PBEsol run on TaVN (P4/nmm) finished: formation energy = -1.0 eV per atom
PBEsol run on rock-salt BiSc (#225) finished: formation energy = -0.7 eV per atom
PBEsol run on AlRuTi₂ (#225) finished: formation energy = -0.4 eV per atom
PBE run on Si₂VZr (#123) finished: formation energy = -0.2 eV per atom
PBEsol run on NbRu2Al (P4/mmm) finished: formation energy = -0.6 eV per atom
r2SCAN+D3(BJ) run on CNbPTi (#123) finished: formation energy = -0.7 eV per atom
SevenNet-l3i5 (machine-learned potential) run on NaAu2Sb (Fm-3m) finished: formation energy = -0.2 eV per atom
PBEsol run on ordered K₀.₂₅Li₀.₇₅Br (#221) finished: formation energy = -1.6 eV per atom
PBE run on rock-salt LuS finished: formation energy = -1.8 eV per atom [observed: formation enthalpy = -416.6 kJ/mol (powder, 298 K, Knudsen effusion mass spectrometry with Gibbs-Duhem integration)]
SevenNet-0 (machine-learned potential) run on LaRu2Si2 (I4/mmm) finished: formation energy = -0.9 eV per atom
PET-OMat-S (machine-learned potential) run on LuNi₂Si₂ (#139) finished: formation energy = -0.8 eV per atom
PBEsol run on O₂SnZn (#122) finished: formation energy = -1.1 eV per atom
PET-OMAD-S (machine-learned potential) run on Cu3Au-type Cu₃Pd finished: formation energy = -0.1 eV per atom
r2SCAN run on CaPd5 (P6/mmm) finished: formation energy = -0.4 eV per atom
PBEsol run on InAl2N3 (I-4m2) finished: formation energy = -0.9 eV per atom
PET-OMat-S (machine-learned potential) run on AgAl₃IrNi (#99) finished: formation energy = -0.5 eV per atom
PET-MAD-S 1.6+D3(BJ) (machine-learned potential) run on cubic F₃MgRb finished: formation energy = -3.6 eV per atom
PBE run on Nb3TaN4 (P-6m2) (remark: doubtful: it includes the strain energy of another functional's geometry) finished: formation energy = -1.3 eV per atom
MACE-MPA-0 (machine-learned potential) run on rutile-type O₂Si finished: formation energy = -2.8 eV per atom [observed: formation enthalpy = -874.4 kJ/mol (stishovite, 298 K)]
PBEsol run on VRuSi (F-43m) finished: formation energy = -0.3 eV per atom
PET-MAD-S 1.6 (machine-learned potential) run on InLuN₃Sc (#107) finished: formation energy = -1.4 eV per atom
PBEsol run on ordered Sc₀.₅In₀.₅N (#115) finished: formation energy = -0.9 eV per atom
PBEsol run on CNNaO (#160) finished: formation energy = -1.0 eV per atom [observed: formation enthalpy = -405 kJ/mol (298.15 K, critically evaluated thermochemical data)]
r2SCAN run on AuInBi (P4/nmm) finished: formation energy = -0.1 eV per atom
r2SCAN run on ordered AlAs₀.₂₅P₀.₇₅ (#215) finished: formation energy = -0.7 eV per atom
PBE run on B₂InN₂P (#156) finished: formation energy = 0.0 eV per atom
PBE run on AgIrMoW (#25) finished: formation energy = 0.2 eV per atom
PBEsol run on ordered SnSb₀.₂₅As₀.₇₅ (#221) finished: formation energy = -0.1 eV per atom
PBE run on TiIrAl (I4mm) finished: formation energy = -0.7 eV per atom
r2SCAN run on HfN₃NbV (#107) finished: formation energy = -1.4 eV per atom
PBEsol run on Mo2AlN (P63/mmc) finished: formation energy = -0.3 eV per atom
PET-OMAD-S (machine-learned potential) run on AlGa₂InP₄ (#111) finished: formation energy = -0.4 eV per atom